Computed values

- gallium(III) phosphide (GaP): optB88-vdW average volume per atom 21.3 Å³/atom; vs measured: volume = 20.24 Å³/atom (diffraction)
- HfSnO4 (I41/a): DFT-PBE average volume per atom 11.7 Å³/atom
- Sr$_{2}$ZrTiO$_{6}$ (Fm$\bar{3}$m): PET-OMAD-S (machine-learned potential) average volume per atom 12.9 Å³/atom
- ordered NiGe$_{0.5}$Si$_{0.5}$ (Pmn2$_{1}$): DFT-PBE average volume per atom 13.0 Å³/atom
- D022 VPd3 (I4/mmm): MEAM (force field) average volume per atom 14.5 Å³/atom; vs measured: volume = 14.34 Å³/atom (diffraction)
- In$_{2}$Al$_{5}$ (R$\bar{3}$m): MACE-MPA-0 (machine-learned potential) average volume per atom 19.6 Å³/atom
- MoN (P63/mmc): DFT-r2SCAN average volume per atom 10.0 Å³/atom; vs measured: MoN (P63mc): volume = 10.01 Å³/atom (diffraction)
- GaB$_{2}$As$_{3}$ (Cmc2$_{1}$): DFT-PBEsol average volume per atom 16.2 Å³/atom
- Ti$_{2}$Rh$_{5}$Cu$_{2}$Al$_{5}$ (P4mm): DFT-PBEsol average volume per atom 13.4 Å³/atom
- Zn$_{3}$Ga$_{2}$O$_{6}$ (Cm): SevenNet-l3i5 (machine-learned potential) average volume per atom 11.6 Å³/atom
- Zn$_{5}$CdSe$_{3}$Te$_{3}$ (P31m): PET-MAD-S 1.6 (machine-learned potential) average volume per atom 26.6 Å³/atom
- ZrWN$_{2}$ (P$\bar{6}$m2): DFT-PBE average volume per atom 12.9 Å³/atom
- Hf2TiN3 (C2/m): PET-OMAD-S (machine-learned potential) average volume per atom 10.7 Å³/atom
- HfTaC2 (P4/mmm): PET-MAD-S 1.6 (machine-learned potential) average volume per atom 11.7 Å³/atom
- Rb$_{2}$Sn$_{2}$O$_{3}$ (R$\bar{3}$m): PBE+D3(BJ) average volume per atom 23.2 Å³/atom; vs measured: volume = 23.07 Å³/atom (diffraction)
- Mg2Sn2SiGeO10 (Cm): rigid-ion Morse (force field) average volume per atom 11.6 Å³/atom